According to PET-OMAD-S (machine-learned potential), PtPdSi2 in P21/m has a cell volume per atom of 14.7 A^3/atom.
According to PBEsol, the Ni (110) surface (3.7-Å-thick slab) has a density of states N(E) averaged over approximately E<sub>F</sub> ± 0.2 eV of 1.862 states/eV per atom, a spin polarization P close to the Fermi level of -81.76 % and a maximum site-projected spin moment of 0.790 Bohr magnetons.
According to PBE, InAl<sub>2</sub>N<sub>3</sub> in Cm has a cell volume per atom of 12.2 A^3/atom.
According to LDA, YAgPb in P-62m (remark: doubtful: it includes the strain energy of another functional's geometry) has an E<sub>f</sub> of -0.47 eV per atom.
At the LDA level, the (001) surface of rock-salt RbCl in Fm-3m (13.1 Å film) (remark: doubtful: it includes the strain energy of another functional's geometry) shows a surface energy γ of 0.18 J m-2.
According to PBE+rVV10L, a two-dimensional crystal of As<sub>2</sub>Se<sub>3</sub> in C2/m (2-layer-thick film) has a calculated direct band gap of 0.775 eV. When bulk As2Se3 (phase not stated) is measured, the smallest direct gap is 2.0 eV (single crystal, 300 K, optical absorption).
According to LDA, the TaMoCN (11-20) surface in P3m1 (8.8-Å-thick slab) has a vacuum work function of 4.27 eV.
According to EAM (force field), Cu has a longitudinal acoustic velocity (polycrystalline average) of 4.773 km s⁻¹, a shear sound speed (polycrystalline) of 2.315 km s⁻¹ and a Debye temperature derived from elastic moduli of 340.1 K. Experiment gives it a longitudinal speed of sound of 5.01 km/s (298 K), a transverse speed of sound of 2.27 km/s (298 K) and a Debye temperature of 342 K (fcc, 0 K, calorimetric).
At the PET-OMAD-S (machine-learned potential) level, Ga<sub>7</sub>As<sub>2</sub>P<sub>2</sub>Sb<sub>3</sub> in P1 shows a bulk elastic modulus of 60 GPa.
According to HSE06, HfZrTi<sub>2</sub>O<sub>8</sub> in Imm2 has a calculated band gap of 3.94 eV.
According to PBE+D3(BJ), a two-dimensional crystal of NbMoS<sub>4</sub> in Pmma (1L) has an E<sub>f</sub> of -0.97 eV per atom.
According to PBE+D4, a two-dimensional crystal of 4H-GaSe (3-layer-thick film) has a VBM depth below vacuum of 5.38 eV. When GaSe (P-6m2) is measured, the ionisation energy is 5.4 eV (ultraviolet photoemission in ultrahigh vacuum).
At the LDA level, the HgS (10-10) surface in P6<sub>3</sub>mc (11.0-Å-thick slab) shows a calculated band gap of 0.55 eV. In experiments on bulk HgS (α (trigonal)), the band gap is 2.0 eV.
According to PBE0@PBE, the LaSbO<sub>4</sub> (010) surface in Pbcn (12.9-Å-thick slab) has an EA of 1.72 eV.
At the r²SCAN level, a two-dimensional crystal of ordered CrI<sub>2.5</sub>Br<sub>0.5</sub> (remark: doubtful: it includes the strain energy of another functional's geometry) shows an E<sub>f</sub> of -0.87 eV per atom.
According to r²SCAN, B substituting for Ge (site 3 of 5) in SiGe5N8 in Pm (1 in 10) (remark: doubtful) has a total spin magnetic moment of the cell of 0.188 Bohr magnetons and a maximum site-projected spin moment of 0.182 Bohr magnetons.
At the PET-OMAD-S (machine-learned potential) level, Si<sub>5</sub>CGe<sub>4</sub> in R3m shows a bulk elastic modulus of 88 GPa.
At the r²SCAN level, the CaZn<sub>2</sub>Sb<sub>2</sub> (10-11) surface in P-3m1 (10.4-Å-thick slab) shows an EA of 3.52 eV.
According to PBE, HfZrCu<sub>2</sub>Si<sub>4</sub> in P4mm has a cell volume per atom of 15.4 A^3/atom.
According to PBE, Ti2MoCN2 in P-6m2 has a density of states N(E) averaged over approximately E<sub>F</sub> ± 0.4 eV of 0.564 states/eV per atom.
According to BLYP, the CoNiGe<sub>2</sub> (100) surface in Pmn2<sub>1</sub> (6.8-Å-thick slab) has a vacuum work function of 4.24 eV.
At the r²SCAN level, aluminum incorporated on the tin sublattice in rock salt SnTe (1 in every 16 substituted) (remark: doubtful) shows a substitution energy E<sub>sub</sub> of 0.21 eV.
According to rev-vdW-DF2, the (010) surface of Ag2CuSn in P21/m (6.9 Å film) has a calculated band gap of 0.00 eV.
According to r²SCAN, α-BiB3O6 in C2 has a calculated maximum bandgap in the neighbourhood of the Fermi energy of 4.367 eV and a calculated ε(lowest unoccupied) − ε(highest occupied) of 4.367 eV. In experiments on it, the band gap is 4.55 eV (single crystal).
At the PBEsol level, the (110) surface of diaspore (HAlO2) in Pnma (5.5 Å film) (remark: doubtful: it includes the strain energy of another functional's geometry) shows a surface energy γ of 1.43 J m-2. In the lab, HAlO2 (boehmite, Cmcm) shows a mean surface energy of 0.5 J/m² (surface enthalpy).
At the PBE level, carbon incorporated on the arsenic sublattice (site 2 of 5) in In<sub>3</sub>Ga<sub>3</sub>PAs<sub>5</sub> in P3m1 (doped with 6.67% carbon) (remark: doubtful) shows a total spin magnetic moment of the cell of 0.087 Bohr magnetons and a maximum site-projected spin moment of 0.008 Bohr magnetons.
At the r²SCAN level, a two-dimensional crystal of W<sub>2</sub>Mo<sub>2</sub>Se<sub>3</sub>STe<sub>4</sub> (remark: doubtful) shows a VBM depth below vacuum of 5.73 eV.
At the PBEsol level, the (11-20) surface of Si2CGe in R3m (6.9 Å film) shows a vacuum work function of 4.52 eV.
According to PBEsol, a film with its surfaces parallel to the (10-10) planes of Sc<sub>2</sub>AlN<sub>3</sub> (~8 Å slab cut parallel to {211} of the cubic parent structure, with Ga occupying the outermost Sc sites) has an EA of 5.13 eV.
According to PBE+D3, ordered AlSe<sub>0.5</sub>S<sub>0.5</sub> in P6<sub>3</sub>mc has a hole effective mass (harmonic mean over directions) of 0.507 m₀.
At the PBE level, willemite-II Si<sub>3</sub>N<sub>4</sub> in I-43d shows a cell volume per atom of 9.8 A^3/atom. Measurements on Si3N4 (P63/m) find a volume of 10.39 Å³/atom (150 K, diffraction).
At the rSCAN level, the neutral oxygen vacancy (site 1 of 6) in ordered Hf<sub>0.25</sub>Zr<sub>0.75</sub>O<sub>2</sub> in Amm2 (24-atom supercell, referenced to the pure elements) (remark: doubtful: it includes the strain energy of another functional's geometry) shows a defect formation enthalpy ΔH<sub>f</sub> of 6.63 eV.